First-principles data

formula & symmetry & case & functional & result \\
\hline
PbNbS$_{2}$ & P6$_{3}$/mmc, No. 194 & pH: 7 & a Pourbaix diagram (r2SCAN, with tabulated energies of ions and oxides) & Pourbaix decomposition energy at pH 7 and 1.23 V 5.25 eV atom⁻¹; proportion of atoms other than O and H forming aqueous or gaseous species at 1.23 V and pH 7 50 %; Pilling–Bedworth ratio for the O-containing solids formed at pH 7 and 1.23 V 1.0 \\
Na$_{3}$AuS$_{2}$ & R$\bar{3}$c, No. 167 & - & DFT-r2SCAN & ε$_{∞}$ 4.04 \\
CsBeAs & P63/mmc & - & r2SCAN+rVV10 & magnetic moment per atom 0.0 μ_B/atom \\
LiBiSb$_{2}$ & P$\bar{3}$m1, No. 164 & - & DFT-r2SCAN & computed band gap 0.0 eV \\
PdPo$_{3}$Te$_{2}$ & P$\bar{3}$m1, No. 164 & - & DFT-r2SCAN & flat-surface absorptance averaged over the solar spectrum 19 %; plasmonic figure of merit −ε′/ε″ at 532 nm 1.50; reflectance at 532 nm 78 %; light transmittance τ$_{v}$ of a layer of thickness 10 nm under daylight illumination 22 % \\
Li3Fe2O5 & C2/m & - & DFT-r2SCAN & cell volume per atom 8 Å³ per atom \\
Au$_{2}$HgAs$_{2}$ & Cmcm, No. 63 & - & r2SCAN+rVV10 & computed band gap 0.2 eV \\
KGeBrF$_{2}$ & P2$_{1}$, No. 4 & - & r2SCAN+rVV10 & maximum zone-center phonon frequency without the nonanalytic correction 545 cm^-1; differential Raman cross-section per unit volume of the most intense peak between 120 and 400 cm⁻¹ 49.6 10⁻⁹ per cm and steradian; differential Raman cross-section per unit volume summed over all non-LO lines between 120 and 400 cm⁻¹ 149.0 10⁻⁹ per cm and steradian; integrated intensity of the strongest Raman peak between 120 and 400 cm⁻¹ relative to the whole spectrum 12 % \\
alpha-B$_{2}$O$_{3}$ & - & - & DFT-r2SCAN & four-phonon scattering rate of heat-carrying phonons normalized to their total rate at 300 K (Boltzmann equation, r2SCAN functional) 13 % \\
KAg$_{3}$Se$_{2}$ & C2/m, No. 12 & - & DFT-HSE06 & computed direct gap E$_{g}$^dir 0.85 eV \\
Li$_{5}$BCH$_{2}$ & P$\bar{6}$m2, No. 187 & - & DFT-r2SCAN & heat of formation -0.3 eV atom⁻¹ \\
Au$_{2}$ZnP$_{5}$ & F$\bar{4}$3m, No. 216 & - & a learned potential, quasi-harmonic to first order, on a structure that the potential relaxed and DFT didn't & direction-averaged linear CTE at 300 K (MLIP) 13.5 ppm/K; mean linear thermal expansion coefficient from 300 to 1000 K predicted by a machine-learning potential 14.3 ppm/K; Grüneisen γ (300 K, ML potential) 2.08; thermal pressure coefficient at 300 K from a machine-learning potential 4.21 MPa/K; lattice thermal expansion coefficient (1/a)(da/dT) at 300 K with an ML potential 13.5 ppm/K; linear thermal expansion coefficient along the b axis at 300 K from a machine-learned potential 13.5 ppm/K \\
CrB-type TiB & - & - & DFT-PBEsol & αK_T (PBEsol, 300 K) 3.69 MPa/K \\
K$_{2}$HgTiO$_{4}$ & Amm2, No. 38 & - & DFT-r2SCAN & maximum thickness-mode coupling k_t² for longitudinal bulk acoustic waves 46.1 %; maximum longitudinal piezoelectric stress coefficient 2.02 C m⁻²; hydrostatic charge constant (d$_{h}$) 23.0 pC/N; minimum principal piezoelectric strain coefficient for a field along the polar axis -4.3 pC/N; maximum thickness-shear mode (TSM) coupling k² 96.5 % \\
Ba$_{6}$N$_{3}$H$_{2}$I & P$\bar{3}$m1, No. 164 & - & r2SCAN+rVV10 & density 5.28 g cm⁻³; energy relative to the most stable decomposition products 19 meV atom⁻¹; cohesive energy of the solid 3.73 eV atom⁻¹ \\
CuScSe$_{2}$ & P3m1, No. 156 & - & HSE06+D3 & cell volume per atom 20 Å³ per atom \\